Calculated properties

[r2SCAN] zinc-blende BeS (110) surface: ionization energy = 6.74 eV
[PBEsol] Sr₂Pb(AsO₄)₂ (space group R3̄m, No. 166): computed least direct gap = 4.20 eV
[r2SCAN] Ce₂MgSi₂ (space group P4/mbm, No. 127) (remark: the magnetic order is undecided): largest atomic moment = 0.91 μB, magnetisation = 0.20 T, size of the spin polarisation at Fermi level = 61 %, lead of parallel spins over the best other order = 1 meV per magnetic atom; vs expt.: ordered moment = 1.4 μB (for Ce, at 2 K, by neutron diffraction, on a single crystal)
[r2SCAN] Hf6Co7Al16 (space group Fm-3m), no spin: energy of formation = -0.53 eV/atom
[r2SCAN] filled skutterudite LaRu₄Sb₁₂ (301) surface: surface energy = 1.07 J/m2
[r2SCAN] HfPtAl (101̄1) surface (space group P6̄2m, No. 189): surface energy = 2.01 J/m2
[r2SCAN] triclinic La₂W₂O₉: density = 7.47 g/cm³, energy above competing phases = -24 meV/atom, cohesive energy = 6.83 eV/atom
[r2SCAN] Mn₂Fe₃Ga₃ (space group C2/m, No. 12): density = 7.71 g/cm³, energy above competing phases = 147 meV/atom, cohesive energy = 3.66 eV/atom, states at Fermi level = 0.58 per eV per atom
[r2SCAN] Pd₁₃S₂ (space group P1̄, No. 2): volume = 15.4 Å³/atom
[r²SCAN+rVV10] Cu₂ZnSnTe₃Se (space group Cm, No. 8): density = 5.99 g/cm³, energy above competing phases = 42 meV/atom, cohesive energy = 3.24 eV/atom, states at Fermi level = 0.02 per eV per atom
[r2SCAN] Co₆Ga₁₉ (space group C2/m, No. 12): energy of formation = -0.12 eV/atom
[r2SCAN] GdCu2O4 (space group C2/c): net moment = 0.00 μB/atom